Mg3Y6Al2In (Immm), +3% shear strain between [010] and [001] by PET-OMAD-S (machine-learned potential) -> strain energy per atom 3.608 meV/atom, shear stress 1.561 GPa
Cd₃MgSeTe₃ (R3m, rhombohedral) by PET-OMAD-S (machine-learned potential) -> volume 32.3 A^3/atom
barium tin telluride (BaSnTe₂) (R-3m, rhombohedral) by HSE -> computed smallest direct gap 1.804 eV
yttrium gold oxide (Y₂AuO₂) (I4/mmm, tetragonal) by GGA-PBEsol -> formation energy from the elements -2.67 eV atom⁻¹
thorium nitride fluoride (R-3m, rhombohedral), biaxial ε∥ = +0.75%, (0001) plane by HSE -> (0001) out-of-plane strain -0.643 %
MgZnSi₂Sb₄ (I-4, tetragonal) by GGA-PBEsol -> ΘD (elastic) 249.6 K
yttrium scandium indium nitride (Y₂Sc₂InN₅) (Immm, orthorhombic) by GGA-PBEsol -> volume 12.8 A^3/atom
Be-Sc compound Be₅Sc (P6/mmm, hexagonal) by LDA+SOC -> computed Eg 0.00 eV
ordered MoSi₀.₅Ge₁.₅ (Cm, monoclinic) by GGA-PBEsol -> computed Eg 0.00 eV
Pt-Cu-Ga compound Pt₂CuGa₂ (P-3m1, trigonal) by HISS (remark: without LO-TO splitting) -> highest optical phonon frequency at Γ 222 cm⁻¹
Nb3Au2 (I4/mmm), -1.5% uniaxial strain along [100] by r²SCAN -> c 15.34 Å, ρ 12.68 g/cm³, mean nearest-neighbour distance 2.840 Å, minimum first-shell coordination distance d_min of Au 2.839 Å, d_max from Au to its first coordination shell 3.429 Å, avg. transverse strain εT 0.575 %; vs observed: unstrained Nb3Au2 (I4/mmm): a = 3.38, c = 15.18 Å (diffraction)
V-Pt compound VPt₂ (I4/mmm, tetragonal) by PET-MAD-S 1.6 (machine-learned potential) (remark: without LO-TO splitting) -> highest optical phonon frequency at Γ 199 cm⁻¹
copper cadmium oxide (Cu₂CdO₄) (I4₁/amd, tetragonal) by r²SCAN -> lowest zone-center optical phonon frequency (negative if imaginary) 38.07 cm⁻¹
magnesium metagermanate (P2₁/m, monoclinic), biaxial ε∥ = +2.4%, (001) plane by rVV10 -> lowest zone-center optical phonon frequency (negative if imaginary) 84.59 cm⁻¹
A15 trichromium silicide, under biaxial strain of -3% in the (111) plane, other dimensions fixed by BLYP -> average DOS within approximately ±0.2 eV of the Fermi level 0.681 states/eV per atom, strain energy per atom 38.02 meV/atom, mean biaxial stress (tension positive) -18.69 GPa
KOsF6 (R-3m) by HSE12 -> orientationally averaged effective hole mass (harmonic average) 5.809 m_0, G_VRH 4.13 GPa, VRH Young's modulus 11.36 GPa, elastic stiffness constant C11 23.40 GPa, elastic stiffness constant C12 17.41 GPa, elastic stiffness constant C13 7.99 GPa
LuTiSbO₆ (P312, trigonal) by SevenNet-0 (machine-learned potential) -> G_VRH 69.28 GPa, VRH Young's modulus 179.9 GPa, elastic stiffness constant C11 275.6 GPa, elastic stiffness constant C12 129.0 GPa, elastic stiffness constant C13 99.98 GPa, elastic stiffness constant C33 175.8 GPa
cadmium zinc selenide (Cd₂ZnSe₃) (Cc, monoclinic) by SevenNet-0 (machine-learned potential) -> volume 27.7 A^3/atom
thallium indium sulfide (R3m, rhombohedral) by SCAN -> orientationally averaged effective hole mass (harmonic average) 0.342 m_0
BaAg2Sn2 (I4/mmm), +1.5% biaxial strain in the (100) plane by PBEsol+SOC -> computed Eg 0.00 eV
barium zirconium lead oxide (Ba₂ZrPbO₆) (Fm-3m, cubic) by GGA-PBEsol (remark: without LO-TO splitting) -> highest optical phonon frequency at Γ 747 cm⁻¹
silver aluminum diselenide (P4₂/m, tetragonal) by HSE -> computed Eg 3.58 eV; vs observed: AgAlSe2 (chalcopyrite, I-42d): band gap 2.55 eV
Zr3Ti3CuSe2 (P-62m) by HSE (remark: doubtful: it includes the strain energy of another functional's geometry) -> formation energy from the elements -0.75 eV atom⁻¹
scandium indium yttrium nitride (Sc₂In₃YN₆) (C2/m, monoclinic) by r²SCAN (remark: doubtful) -> orientationally averaged effective hole mass (harmonic average) 0.438 m_0
ZnCN2 (I-42d), -1% uniaxial strain along [110] by HSE -> computed smallest direct gap 5.279 eV, strain energy per atom 0.241 meV/atom, longitudinal stress in uniaxial tension (+) or compression (−) -0.597 GPa
Ir-Pt-Al compound IrPtAl₄ (C2/m, monoclinic) by GGA-PBEsol -> lowest zone-center optical phonon frequency (negative if imaginary) 34.21 cm⁻¹, electron-phonon mass enhancement parameter λ 0.797, conduction-electron mean free path at room temperature 6.609 nm
aluminum orthoarsenate (I-4, tetragonal), constrained to the AlPO₄ lattice by HSE06@PBE -> computed smallest direct gap 6.711 eV
calcium zinc telluride (Ca₂ZnTe₃) (P-3m1, trigonal) by r2SCAN+D4 -> lowest zone-center optical phonon frequency (negative if imaginary) 33.04 cm⁻¹, ⟨ε∞⟩ 7.813, directionally averaged long-wavelength refractive index 2.795
Y3Sc2InN6 (Cmmm) by r²SCAN -> volume 13.4 A^3/atom
Mo2Si3C5 (R3m), -1% biaxial strain in the (0001) plane by r²SCAN (remark: without LO-TO splitting) -> highest optical phonon frequency at Γ 853 cm⁻¹
barium tantalum oxide (Ba₂Ta₂O₇) (C2/m, monoclinic) by r²SCAN -> electron band mass 0.59 m_0
Ti-Mo compound TiMo₃ (Fm-3m, cubic) by r2SCAN+rVV10 -> average DOS within approximately ±0.2 eV of the Fermi level 0.777 states/eV per atom, average Fermi velocity 5.726 10⁵ m/s